DFT results

formula & space group & system & functional & remark & result & experimental value \\
\hline
ordered Sb$_2$Se$_{0.75}$Te$_{0.25}$ & P3m1 & -2.4% equibiaxial strain in (0001) & GGA-PBE & doubtful & electronic DOS in a window of about ±0.4 eV centered on the Fermi energy 0.430 states/eV per atom & - \\
SnCdSSe & - & free-standing 2D crystal, +0.8% in-plane biaxial strain & GGA-PBEsol & - & E$_{strain}$ 0.259 meV/atom; mean in-plane 2D stress (positive = tensile) 0.231 N/m & - \\
ordered GaP$_{0.5}$As$_{0.5}$ & Cm & -3% equibiaxial strain in (100) & GFN1-xTB (tight binding) & - & atomic volume 22.3 Å³ per atom & - \\
B2NP & Cm & -2.4% uniaxial strain along [001] & HSE & - & calculated E$_{gap}$ 0.00 eV & - \\
HfSi$_3$C$_2$Ge$_2$ & P3m1 & - & DFT-LDA & - & ΔH$_f$ 0.19 eV/atom & - \\
ordered Zn$_{0.5}$Cd$_{0.5}$Se$_{0.25}$Te$_{0.75}$ & R3m & - & r2SCAN+D4 & - & atomic volume 29.9 Å³ per atom & - \\
zinc blende ZnS & - & - & GGA-PBEsol & - & energy difference ΔE with respect to the P63mc phase -0.67 meV/atom & - \\
CaFeCO$_2$ & P4/mmm & - & GGA-PBE & - & electronic DOS in a window of about ±0.2 eV centered on the Fermi energy 0.346 states/eV per atom; electron spin polarization in an energy window around E$_F$ -5.22 %; largest local spin magnetic moment μ$_{spin}$ 2.086 μ_B & - \\
CuInTe2 & I-42d & +1.5% biaxial strain in the (100) plane & SevenNet-l3i5 (machine-learned potential) & - & atomic volume 31.6 Å³ per atom & unstrained CuInTe2 (I-42d): volume 29.33 Å³/atom (diffraction) \\
cubic LAO & Pm$\bar{3}$m & [110] axis strained uniaxially by -1.5% & r2SCAN+D3(BJ) & doubtful & hole effective mass (harmonic mean over directions) 0.912 m_0 & - \\
α-lithium aluminum oxide & R$\bar{3}$m & [0001] axis strained uniaxially by -0.5% & HSE06@PBE & - & calculated E$_{gap}$ 8.03 eV & - \\
TlInTe5 & C2 & - & PBE+D3(BJ) & - & ΔH$_f$ -0.19 eV/atom & - \\